Computed values

- BaCeO₃ (barium cerium oxide) (No. 74): r2SCAN meta-GGA calculated E_g 2.50 eV [measured: BaCeO3 (Pnma): optical gap 4.1 eV (at an unstated temperature, by optical absorption spectroscopy)]
- PbS (lead monosulfide) (No. 46): DFT (PBE) mass per unit volume 4.07 g cm⁻³, E_hull (compound itself excluded from the hull) 141 meV/atom, cohesive energy (E_coh) 3.41 eV per atom [measured: PbS (Fm-3m): cohesive energy 574.2 kJ/mol (298 K); PbS (rock salt, Fm-3m): density 7.6 g/cm³ (300 K)]
- Ti₃Fe₂NiAs₃ (No. 38): the learned potential PET-OMATPES, at its own relaxed structure and not DFT's MLIP-relaxed volume 13.84 A^3/atom, formation energy from a machine learning potential at its own optimized geometries -0.691 eV per atom, formation energy with respect to competing phases, with relaxations and energies from the same ML interatomic potential 55 meV/atom
- Sr3CdO4 (R-3m): HSE06 hybrid DFT calculated E_g 3.84 eV